{"formula": "YMn6Ga6", "sg": "Immm", "xc": "DFT-PBE", "magnetic moment [μB per atom]": 0.00}
{"formula": "D022 HfAl3", "sg": "I4/mmm", "xc": "DFT-PBEsol", "volume [Å³ per atom]": 16.9}
{"formula": "WCrSi4", "sg": "Cmmm", "xc": "DFT-r2SCAN", "calculated band gap [eV]": 0.00}
{"formula": "YSc2In3N6", "sg": "Cm", "xc": "DFT-PBE", "remark": "doubtful", "hole mass (harmonic mean over directions) [m_e]": 0.605}
{"formula": "HfSe2", "case": "free-standing 2D crystal, +0.8% uniaxial strain in its plane, at right angles to a shortest lattice vector", "xc": "DFT-PBEsol", "energy relative to the unstrained cell [meV/atom]": 0.500, "uniaxial stress, positive in tension [N/m]": 0.556}
{"formula": "In4Te2SeS", "sg": "P3m1", "xc": "PET-MAD-S 1.6+D3(BJ) (machine-learned potential)", "shear modulus (Hill average) [GPa]": 14.13, "Young's modulus (Hill average) [GPa]": 36.14, "elastic constant C11 [GPa]": 61.93, "elastic constant C12 [GPa]": 21.29, "elastic constant C13 [GPa]": 12.69, "elastic constant C33 [GPa]": 38.05}
{"formula": "LaYAl2O6", "sg": "I-42m", "case": "-3% uniaxial strain along [001]", "xc": "DFT-HSE06", "calculated band gap [eV]": 5.40}
{"formula": "CaSrZr2O6", "sg": "Amm2", "xc": "MACE-MPA-0 (machine-learned potential)", "volume [Å³ per atom]": 14.9}
{"formula": "Au3Cu", "sg": "Pm-3m", "case": "+1.5% biaxial strain in the (001) plane, other dimensions held", "xc": "PBEsol+D3(BJ)", "remark": "doubtful", "density of states within about 0.2 eV of the Fermi level [states/eV per atom]": 0.247}
{"formula": "PbCu2S2", "sg": "I4/mmm", "xc": "PBE0", "calculated smallest direct gap [eV]": 1.631}
{"formula": "CeCuSn", "sg": "P63mc", "case": "on the lattice of CeAgSn", "xc": "PBE+D3", "magnetic moment [μB per atom]": 0.32, "experimental value": "unstrained CeCuSn (P63mc): saturation moment per atom 0.3333 μB (in a saturating field, 5 K, VSM magnetisation at 80 kOe)"}
{"formula": "Ba2IrO4", "sg": "I4/mmm", "case": "+1.5% uniaxial strain along [100]", "xc": "DFT (LDA)", "density of states within about 0.2 eV of the Fermi level [states/eV per atom]": 0.485, "energy relative to the unstrained cell [meV/atom]": 1.857, "uniaxial stress, positive in tension [GPa]": 2.580}
{"formula": "ZrSn3S8", "sg": "C2/m", "xc": "r2SCAN+rVV10", "electron effective mass [electron masses]": 0.55}
{"formula": "SnO2", "sg": "P6222", "xc": "DFT-PBEsol", "volume [Å³ per atom]": 22.7, "experimental value": "SnO2 (P42/mnm): volume 11.91 Å³/atom (diffraction)"}
{"formula": "LiCuBr2", "sg": "P-4m2", "xc": "PBE+D3(BJ)", "remark": "without LO-TO splitting", "highest zone-center phonon [cm⁻¹]": 341}
{"formula": "MgTiO3", "sg": "P4mm", "xc": "DFT-r2SCAN", "formation energy [eV per atom]": -3.03, "experimental value": "MgTiO3 (R-3): formation enthalpy -1572 kJ/mol (powder, 298 K, quoted from thermochemical tables)"}
{"formula": "La3Si2N3O4", "sg": "Immm", "xc": "DFT-PBE", "density [g/cm³]": 6.628, "mean distance to the nearest neighbour [Å]": 2.104, "lattice constant a [Å]": 3.641, "lattice constant b [Å]": 3.727, "lattice constant c [Å]": 21.37, "mean distance from the Si site to its 6 nearest neighbours [Å]": 1.967}
{"formula": "ZrTiSi2", "sg": "Pmc21", "case": "+2.4% biaxial strain in the (001) plane, other dimensions held", "xc": "DFT (LDA)", "calculated band gap [eV]": 0.00}
{"formula": "GaAl3Sb4", "sg": "I-42m", "xc": "DFT (LDA)", "formation energy [eV per atom]": -0.13}
{"formula": "InGa3N4", "sg": "P3m1", "case": "-1% uniaxial strain along [0001]", "xc": "DFT-PBEsol", "volume [Å³ per atom]": 12.3}
{"formula": "beta′-AgZn", "sg": "Pm-3m", "xc": "DFT-PBEsol", "density of states within about 0.2 eV of the Fermi level [states/eV per atom]": 0.244, "mean Fermi velocity [10⁵ m/s]": 14.08}
{"formula": "Pb3Ru2S7", "sg": "C2/m", "case": "at 1 GPa", "xc": "PET-MAD-S 1.6 (machine-learned potential)", "volume [Å³ per atom]": 21.9}
{"formula": "AlB2-type TiB2", "sg": "P6/mmm", "case": "-2% biaxial strain in the (11-20) plane", "xc": "DFT-r2SCAN", "lowest optical phonon at the zone centre (negative if imaginary) [cm⁻¹]": 531.7}
{"formula": "rocksalt NaCl", "xc": "MACE-MPA-0 (machine-learned potential)", "remark": "without LO-TO splitting", "highest zone-center phonon [cm⁻¹]": 146, "experimental value": "NaCl (Fm-3m): highest zone-centre phonon 164 cm⁻¹ (film, far-infrared transmission)"}